Calculated properties

cubic strontium zirconium trioxide
functional: r²SCAN
remark: without LO-TO splitting
top zone-centre optical mode: 565 cm⁻¹

cubic perovskite barium zirconium oxide, uniaxially strained by -1.2% along [111]
functional: PET-MAD-S 1.6 (machine-learned potential)
remark: without LO-TO splitting
top zone-centre optical mode: 495 cm⁻¹
observed: unstrained BaZrO3 (cubic perovskite, Pm-3m): highest zone-centre phonon 520 cm⁻¹ (ceramic, IR spectroscopy)

Sr2TiSnO6 [No. 225]
functional: rigid-ion Morse (force field)
remark: without LO-TO splitting
top zone-centre optical mode: 873 cm⁻¹

In2AlAs3 [No. 164]
functional: PET-OMAD-S (machine-learned potential)
remark: without LO-TO splitting
top zone-centre optical mode: 207 cm⁻¹

CaZrO3 [Cm]
functional: rigid-ion Morse (force field)
remark: without LO-TO splitting
top zone-centre optical mode: 826 cm⁻¹

TiSiO4 (titanium orthosilicate) [No. 109]
functional: rigid-ion Morse (force field)
remark: without LO-TO splitting
top zone-centre optical mode: 983 cm⁻¹

ordered W0.5Mo0.5SSe [No. 6]
functional: PBE+D3(BJ)
remark: without LO-TO splitting
top zone-centre optical mode: 429 cm⁻¹

PbZrO2Se [P4/mmm], at 5 GPa
functional: PBEsol
remark: without LO-TO splitting
top zone-centre optical mode: 462 cm⁻¹

α-Zr [P63/mmc], +1% uniaxial strain along [0001], other dimensions held
functional: PBE
remark: without LO-TO splitting
top zone-centre optical mode: 140 cm⁻¹

ordered Cd0.5Hg0.5Se [No. 156], uniaxially strained by -0.75% along [1-100]
functional: PBE
remark: without LO-TO splitting
top zone-centre optical mode: 169 cm⁻¹

ordered SnS0.5Se0.5 [No. 123]
functional: PBEsol
remark: without LO-TO splitting
top zone-centre optical mode: 100 cm⁻¹

InAlSe3 [R-3c]
functional: MACE-MPA-0 (machine-learned potential)
remark: without LO-TO splitting
top zone-centre optical mode: 259 cm⁻¹

YIn2GaN4 [No. 139]
functional: PET-OMAD-S (machine-learned potential)
remark: without LO-TO splitting
top zone-centre optical mode: 577 cm⁻¹

ordered Sr0.5Ca0.5O [No. 62]
functional: MACE-MPA-0 (machine-learned potential)
remark: without LO-TO splitting
top zone-centre optical mode: 540 cm⁻¹

Y3TlZnP4 [No. 215], +1.6% biaxial strain parallel to (001)
functional: PBE
remark: without LO-TO splitting
top zone-centre optical mode: 294 cm⁻¹

Ba2ZnSO6 [No. 225]
functional: MACE-MPA-0 (machine-learned potential)
remark: without LO-TO splitting
top zone-centre optical mode: 582 cm⁻¹

Al5P3As2 [I-4m2], -2.25% biaxial strain in the (110) plane
functional: r²SCAN
remark: without LO-TO splitting
top zone-centre optical mode: 469 cm⁻¹

ZrVSi2 [No. 47], constrained to the TiVSi2 lattice
functional: PET-MAD-S 1.6 (machine-learned potential)
remark: without LO-TO splitting
top zone-centre optical mode: 492 cm⁻¹

Ag2PdPbO4 [No. 119]
functional: SevenNet-l3i5 (machine-learned potential)
remark: without LO-TO splitting
top zone-centre optical mode: 366 cm⁻¹

BaCa2Ti3O9 [Cmmm]
functional: rigid-ion Morse (force field)
remark: without LO-TO splitting
top zone-centre optical mode: 794 cm⁻¹

Zn3InAlO6 [No. 160], uniaxially strained by +2% along [0001]
functional: PBEsol
remark: without LO-TO splitting
top zone-centre optical mode: 645 cm⁻¹

CoAl3 [No. 221], uniaxially strained by -3% along [111]
functional: PBE
remark: without LO-TO splitting
top zone-centre optical mode: 426 cm⁻¹

cubic lanthanum aluminium oxide [No. 221], +2.25% biaxial strain parallel to (001)
functional: MACE-MPA-0+D3(BJ) (machine-learned potential)
remark: without LO-TO splitting
top zone-centre optical mode: 698 cm⁻¹

Co3Ag3Sn2 [Pmm2]
functional: PET-OMat-S (machine-learned potential)
remark: without LO-TO splitting
top zone-centre optical mode: 190 cm⁻¹

delta-tantalum(III) nitride
functional: PBE
remark: without LO-TO splitting
top zone-centre optical mode: 391 cm⁻¹

alpha-caesium chloride [No. 221], +1.5% biaxial strain parallel to (110)
functional: PBE
remark: without LO-TO splitting
top zone-centre optical mode: 78 cm⁻¹
observed: CsCl (Pm-3m): highest zone-centre phonon 101 cm⁻¹ (film, far-infrared transmission)

LiYTe2 [No. 166], constrained to the LiSbTe2 lattice
functional: PET-OMat-S (machine-learned potential)
remark: without LO-TO splitting
top zone-centre optical mode: 220 cm⁻¹

SrMnNO2 [No. 123]
functional: PET-OMat-S (machine-learned potential)
remark: without LO-TO splitting
top zone-centre optical mode: 554 cm⁻¹

Mg5HgSe2Te4 [P3m1]
functional: PBE
remark: without LO-TO splitting
top zone-centre optical mode: 302 cm⁻¹

O3-NaScO2 [R-3m]
functional: PBE
remark: doubtful; without LO-TO splitting
top zone-centre optical mode: 523 cm⁻¹

ordered GeS0.5Se1.5 [No. 5], uniaxially strained by +1.6% along [001], zero transverse strain
functional: PBE
remark: without LO-TO splitting
top zone-centre optical mode: 343 cm⁻¹

FeS [P4/nmm], +0.8% biaxial strain in the (001) plane
functional: LDA
remark: doubtful: differences from other cells or methods may come from unequal k-meshes, smearings or other settings; without LO-TO splitting
top zone-centre optical mode: 432 cm⁻¹